SevenNet-l3i5 (machine-learned potential) predicts that Ca$_4$PSbO (I4mm) (+1.6% biaxial strain in the (001) plane) has an energy relative to the unstrained cell of 4.585 meV/atom and a mean in-plane stress, positive in tension of 1.826 GPa.

PBE predicts that AgCuZn$_2$ (P4/mmm) (+4.5% uniaxial strain along [110]) has a mean transverse strain of -1.532 %.

PBE+D3(BJ) predicts that trigonal Te (P3$_1$21) (+0.5% biaxial strain in the (10-10) plane) has a lattice constant c of 6.005 Å, a density of 6.587 g/cm³, a mean distance to the nearest neighbour of 2.917 Å, a shortest distance from Te to its first shell of neighbours of 2.917 Å, a longest distance from Te to its first shell of neighbours of 2.919 Å and a strain normal to the (10-10) plane of -0.587 %. As measured, unstrained Te (A8, P3121) has a density of 6.23 g/cm³ (X-ray). As measured, unstrained Te (trigonal (A8), P3121) has a = 4.457, c = 5.927 Å.

LDA gives Ga₄TeSeS₂ (Ama2, orthorhombic) (remark: doubtful: it includes the strain energy of another functional's geometry) an energy relative to the Fmm2 order of -8.554 meV/atom.

GFN1-xTB (tight binding) predicts that Sn6O (P-31c) has a volume of 18 Å³ per atom.

PET-OMAD-S (machine-learned potential) gives Y$_2$FeCo$_3$B$_4$ (C222) (+3.6% uniaxial strain along [001]) a volume of 12 Å³ per atom.

r2SCAN predicts that Na$_2$TaNbO$_6$ (Pmm2) has a lattice constant a of 3.929 Å, a lattice constant b of 5.589 Å, a lattice constant c of 5.636 Å, a density of 5.579 g/cm³ and a mean distance to the nearest neighbour of 2.033 Å.

PET-OMAD-S+D3(BJ) (machine-learned potential) predicts that AlYO$_3$ (P3m1) (at 2 GPa) (remark: without LO-TO splitting) has a top optical phonon of 717 cm⁻¹.

rev-vdW-DF2 gives NiAs-type PtSn a computed band gap of 0.0 eV. As measured, it has a band gap of 0 eV (B8_1, a metal, no gap).

PBE gives Al3Zn (Pm-3m) (remark: without LO-TO splitting) a top optical phonon of 290 cm⁻¹.

HSE06 gives a nanosheet of InGaSe$_2$ (+4% biaxial strain in its plane) an ionization potential of 6.3 eV.

PBEsol gives monoclinic WO$_3$ (P2$_1$/c) (+1.2% biaxial strain in the (100) plane) a computed smallest direct gap of 1.327 eV. As measured, unstrained WO3 (P21/c) has a smallest direct gap of 3.5 eV (direct optical gap, photoelectrochemical).

MACE-MPA-0 (machine-learned potential) predicts that HfS$_2$O$_6$ (Pa$\bar{3}$) has a bulk modulus of 56 GPa.

PBEsol predicts that VWO5 (Amm2) has a volume of 12 Å³ per atom.

PBE predicts that TiV$_4$Si$_3$ (I4/mcm) (-3% biaxial strain in the (001) plane) (remark: doubtful: the average over energy may be far from the value at the Fermi level itself, and can even change the other way) has a density of states within about 0.4 eV of the Fermi level of 0.868 states/eV per atom.

r2SCAN gives BiScO$_3$ (P3m1) a volume of 13 Å³ per atom. Experiment gives BiScO3 (C2) a volume of 13.73 Å³/atom (diffraction).